Computed values

DFT (r2SCAN) predicts that tetragonal LiYS2 in #141 has a V/N of 21 A^3/atom.

DFT (r2SCAN) gives trigonal MgMn3Se3Te in #156 (remark: not the ground state) a V/N of 28 A^3/atom.

rVV10 gives HfWS2Te2 in P-6m2 a V/N of 24 A^3/atom.

hybrid DFT (HSE06) gives tetragonal SrO2 in #136 a V/N of 15 A^3/atom. In the lab, SrO2 (I4/mmm) shows a volume of 13.76 Å³/atom (diffraction).

vdW-DF3-opt2 gives Cd2Zn3S3Se2 in R3m a V/N of 23 A^3/atom.

DFT (LDA) gives CdI2-type SiS2 a V/N of 17 A^3/atom. When SiS2 (I-42d) is measured, the volume is 21.34 Å³/atom (diffraction).

DFT-PBEsol gives CdHgZnSe3 in Cm a V/N of 26 A^3/atom.

PET-OMAD-S (machine-learned potential) predicts that tetragonal LaRhGa6 in #123 has a V/N of 18 A^3/atom.